First-principles data

compound  symmetry  system  functional  remark  result  measured
Au1 K2 P1  Cmcm  -  r2SCAN+rVV10  -  density 4.68 g/cm³; energy above competing phases -64 meV/atom; cohesive energy 2.88 eV/atom  -
Ag16 Al8 Ga8 O1 Se31  P1  -  r²SCAN  -  computed band gap with spin-orbit coupling 1.12 eV  -
Hg8 Mg8 S31 Se1 Zn16  Cm  (111)-oriented surface  r²SCAN  -  surface energy 0.47 J/m²  -
cubic TiS2  Fd-3m  -  r²SCAN  -  energy of formation -1.48 eV per atom  TiS2 (P-3m1): formation enthalpy = -407 kJ/mol (powder, thermochemical tables of Kubaschewski et al.)
α-BiBr  -  -  r2SCAN+rVV10  -  computed band gap 0.74 eV  band gap = 0.22 eV (infrared absorption at room temperature)
O24 Ru1 Sn11  Pmmm  -  r²SCAN  -  volume 12.0 Å³ per atom  -
C1 Hf6 N1  P3̄1c  (21̄1̄2)-oriented surface  the study of a molecule's splitting in DFT (r2SCAN, on a path from the gas that only a learned potential relaxed)  on (2−1−12)  barrier to splitting gaseous H2 in r2SCAN 0 eV  -
Re1 Sb2 Sc6  P6̄2m  -  r2SCAN+rVV10  -  volume 22.4 Å³ per atom  -
Ba2 Mg1 Sn6  P3̄m1  (202̄1)-oriented surface  r²SCAN  -  adsorption energy of whole NH3 in r2SCAN -0.69 eV  -
SrPdIn  Pnma  (210) surface  r2SCAN+rVV10  -  surface energy 0.89 J/m²  -
Sr2NdTaO6  P21/c  (10-1) surface  r²SCAN  -  adsorption energy of CO on a metal or metalloid ion -0.38 eV  -
CuC2N4H3  P21/c  -  r2SCAN+rVV10  -  energy of formation -0.03 eV per atom  -
B16 Ca7 Mg1 O48 Zr8  R3̄  no spin  PBE0  -  density 3.67 g/cm³  -
Fe2GaAl  Pmmm  (011) surface  r²SCAN  on the first side of (011), next to Al and Fe  energy of H2O's fragments side by side in r2SCAN -1.22 eV  -
Rh3Tl2S2  R-3m  (0001) surface  BEEF-vdW, on RPBE's structures  -  adsorption energy of H by BEEF-vdW -0.30 eV; adsorption energy of S by BEEF-vdW -1.47 eV; adsorption energy of H less that of S by BEEF-vdW 1.18 eV  -
Sc3Mg3In2  R3m  -  r2SCAN+rVV10  51% if the elements aren't told apart  share of the equilibrium shape on its main form of face 27 %  -
1T-ZrS2  P-3m1  As on S's site  r2SCAN+rVV10, against HSE06's band edges  -  defect's donor level, below the conduction-band bottom 1.12 eV; defect's acceptor level, above the valence-band top 0.68 eV; defect's deepest level, from the nearer band edge 0.68 eV  -
Pt7 Ti3  C2/m  Be at an interstitial site  r²SCAN  -  binding energy of one added Be atom -1.26 eV; volume that one added Be atom takes up 11.7 Å³; change of the cell's net moment with one Be atom added 4.31 μB  -
Ca2 N1 O3 P1  Pnma  -  HSE  -  volume 12.4 Å³ per atom  -
rhombohedral perovskite LaAlO₃  -  (112̄0)-oriented surface  the study of adsorption in HSE06+D4 (starting from r2SCAN's structures)  -  adsorption energy of H by HSE06+D4 1.026 eV  -
Bi3 Hg3 Pu2  P4̄m2  -  r²SCAN  -  volume 27.4 Å³ per atom  -
beta-CdP₂  -  neutral vacant Cd site, Cd-rich  r²SCAN  -  defect formation energy 3.01 eV  -
Ba5As3  P63/mcm  -  r²SCAN  -  volume 37.8 Å³ per atom  -
Cu4Hg8PtGa3S16  I-4  -  r²SCAN  -  energy of formation -0.37 eV per atom  -
Na2 Ni7 O14  P1̄  (011̄)-oriented surface  r2SCAN+U  -  ionization potential 4.38 eV  -
Be2 S3 Zn1  Cc  -  r2SCAN+rVV10  -  computed band gap 3.47 eV  -
LaOS  Cmce  -  G0W0@r2SCAN (with r2SCAN's spin-orbit coupling added)  -  computed least direct gap by G0W0 with spin-orbit coupling 3.62 eV; computed excess of the least direct gap over the band gap by G0W0 with spin-orbit coupling 0.56 eV  -
B2 HfCo  -  (210)-oriented surface  r²SCAN  -  work function 3.91 eV  -
In17 Mn1 Mo3 O36  P1  -  r²SCAN  the magnetic order is undecided  net moment 0.07 μB per atom  -
Co13 Fe4 Sm2  R3m  -  r²SCAN  -  shear modulus 56 GPa; Young's modulus 148 GPa  -
Nb2Mo2C3  C2/m  -  r²SCAN  -  shear modulus 124 GPa; Young's modulus 314 GPa  -
Nb1 O16 Sn11 Sr4  P1  -  r²SCAN  -  net moment 0.00 μB per atom  -